{"formula": "D1a TiCu₄", "xc": "LDA", "remark": "doubtful: it includes the strain energy of another functional's geometry", "formation energy from the elements [eV atom⁻¹]": -0.08, "experiment": "TiCu4 (Pnma): formation enthalpy = -27.65 kJ/mol, or -0.05731 eV/atom (calorimetry)"}
{"formula": "cesium sodium indium hydride Cs₂NaInH₆", "sg": "Fm3̄m, cubic", "case": "P = 3 GPa", "xc": "GW (G₀W₀@HSE06)", "calculated direct gap E_g,dir [eV]": 4.076}
{"formula": "strontium silver telluride SrAg₂Te₂", "sg": "P3̄m1, trigonal", "xc": "WC", "V/N [Å3/atom]": 28.0}
{"formula": "ordered Cd₀.₄Hg₀.₄Zn₀.₂Se", "sg": "Cm, monoclinic", "case": "ε_biax = -1.5% in the (001) plane", "xc": "PET-OMAD-S (machine-learned potential)", "remark": "without LO-TO splitting", "highest-frequency Γ mode without LO–TO splitting [cm⁻¹]": 211}
{"formula": "calcium gold silver germanide CaAuAgGe₂", "sg": "F222, orthorhombic", "xc": "vdW-DF2", "electronic DOS in a window of about ±0.4 eV centered on the Fermi energy [states/eV per atom]": 0.376}
{"formula": "barium palladium arsenide BaPdAs₂", "sg": "Cmcm, orthorhombic", "xc": "HSE06", "formation energy from the elements [eV atom⁻¹]": -0.94}
{"formula": "SrCaMgTeO₆", "sg": "Cm, monoclinic", "xc": "optPBE-vdW", "incompressibility [GPa]": 123}
{"formula": "CdAu₂GeS₂Se₂", "sg": "C2, monoclinic", "xc": "r2SCAN", "V/N [Å3/atom]": 25.5}
{"formula": "niobium carbide NbC", "sg": "P6̄m2, hexagonal", "xc": "OFR2", "electronic DOS in a window of about ±0.2 eV centered on the Fermi energy [states/eV per atom]": 0.829, "mean Fermi velocity ⟨v_F⟩ [10⁵ m/s]": 3.614}
{"formula": "palladium aluminum silicide PdAl₄Si", "sg": "I4₁/amd, tetragonal", "xc": "HSE06", "calculated band gap [eV]": 0.00}
{"formula": "BaAg5", "sg": "P6/mmm", "xc": "HSE06", "V/N [Å3/atom]": 23.5, "experiment": "volume = 22.42 Å³/atom (diffraction)"}
{"formula": "strontium bismuth bromide Sr₂BiBr", "sg": "R3̄m, rhombohedral", "xc": "BLYP", "V/N [Å3/atom]": 41.5}
{"formula": "MoIn2SbO8", "sg": "Cmmm", "xc": "LDA", "remark": "not the ground state", "net magnetization [μB/atom]": 0.07}
{"formula": "TaPtCuAl", "sg": "F-43m", "xc": "LDA", "electronic DOS in a window of about ±0.2 eV centered on the Fermi energy [states/eV per atom]": 0.486, "mean Fermi velocity ⟨v_F⟩ [10⁵ m/s]": 4.787}
{"formula": "vanadium niobium carbide VNbC₂", "sg": "R3̄m, rhombohedral", "xc": "PBEsol+DMFT", "calculated band gap [eV]": 0.00}
{"formula": "Cs₂CdCl₂Br₂", "sg": "I4/mmm, tetragonal", "xc": "HSE06", "calculated band gap [eV]": 4.02}
{"formula": "Mg₂ZrS₂O₂", "sg": "Cm, monoclinic", "xc": "r2SCAN+D3(BJ)-ATM", "remark": "doubtful: it includes the strain energy of another functional's geometry", "formation energy from the elements [eV atom⁻¹]": -2.38}
{"formula": "calcium strontium hafnium oxide Ca₂SrHf₂O₇", "sg": "I4/mmm, tetragonal", "xc": "MS2", "remark": "doubtful: it includes the strain energy of another functional's geometry", "formation energy from the elements [eV atom⁻¹]": -3.40}
{"formula": "YScO3", "sg": "Imma", "case": "at 15 GPa", "xc": "r2SCAN", "lowest ω_opt(Γ) (< 0 if imaginary) [cm⁻¹]": -120.3, "one-third of the trace of the high-frequency dielectric tensor": 4.393, "isotropically averaged refractive index n(λ → ∞)": 2.096}
{"formula": "Li₂MgCdBiSb", "sg": "Pmm2, orthorhombic", "xc": "r2SCAN", "lowest ω_opt(Γ) (< 0 if imaginary) [cm⁻¹]": 50.80}
{"formula": "sodium lithium telluride NaLiTe", "sg": "Pnma, orthorhombic", "xc": "PBEsol", "V/N [Å3/atom]": 23.9, "experiment": "volume = 25.07 Å³/atom (diffraction)"}
{"formula": "ordered Hf₀.₅Zr₀.₅NbGe", "sg": "I4mm, tetragonal", "xc": "PBEsol", "formation energy from the elements [eV atom⁻¹]": -0.72}
{"formula": "FrLi3S2", "sg": "P-3m1", "xc": "PBEsol", "electron band mass [m0]": 0.38}
{"formula": "Cs2Li4BiSb", "sg": "Pmm2", "xc": "HSE06", "lowest ω_opt(Γ) (< 0 if imaginary) [cm⁻¹]": 31.90}
{"formula": "barium nickel zinc chloride BaNiZnCl₆", "sg": "P312, trigonal", "xc": "r2SCAN", "V/N [Å3/atom]": 26.0}
{"formula": "ordered Cs₂CdSn₀.₅Si₀.₅", "sg": "Amm2, orthorhombic", "xc": "PBEsol", "calculated direct gap E_g,dir [eV]": 0.187}
{"formula": "titanium ruthenium iron germanide TiRuFeGe", "sg": "F4̄3m, cubic", "case": "under uniaxial strain of -1.5% in the [001] direction", "xc": "PBEsol", "V/N [Å3/atom]": 12.6}
{"formula": "sphalerite-type CdSe", "case": "ε_biax = -1% in the (110) plane", "xc": "PBE0", "calculated direct gap E_g,dir [eV]": 1.874, "experiment": "unstrained CdSe (zincblende, F-43m): band gap = 1.7 eV (300 K)"}
{"formula": "Zr-Ni-Ru compound Zr₄NiRu", "sg": "I422, tetragonal", "xc": "PBEsol", "lowest ω_opt(Γ) (< 0 if imaginary) [cm⁻¹]": 45.04}
{"formula": "Ba-Cu-Al compound BaCu₂Al", "sg": "R3̄m, rhombohedral", "case": "uniaxial strain ∥ [0001]: +2.25%, transverse dimensions constant", "xc": "r2SCAN", "lowest ω_opt(Γ) (< 0 if imaginary) [cm⁻¹]": 50.98}
{"formula": "Ti₃W₃Ge₂Si", "sg": "P6̄2m, hexagonal", "xc": "r2SCAN", "length of lattice vector a [Å]": 6.993, "cell length c [Å]": 3.271, "mass density [g/cm³]": 10.41, "average nearest-neighbour interatomic distance [Å]": 2.562}
{"formula": "HfZr2SiO8", "sg": "I-42m", "case": "at 20 GPa", "xc": "r2SCAN", "length of lattice vector a [Å]": 4.849, "cell length c [Å]": 10.12, "mass density [g/cm³]": 7.216, "average nearest-neighbour interatomic distance [Å]": 1.853, "smallest first-neighbour distance of zirconium [Å]": 1.992, "first-shell Zr bond distance (max.) [Å]": 1.992}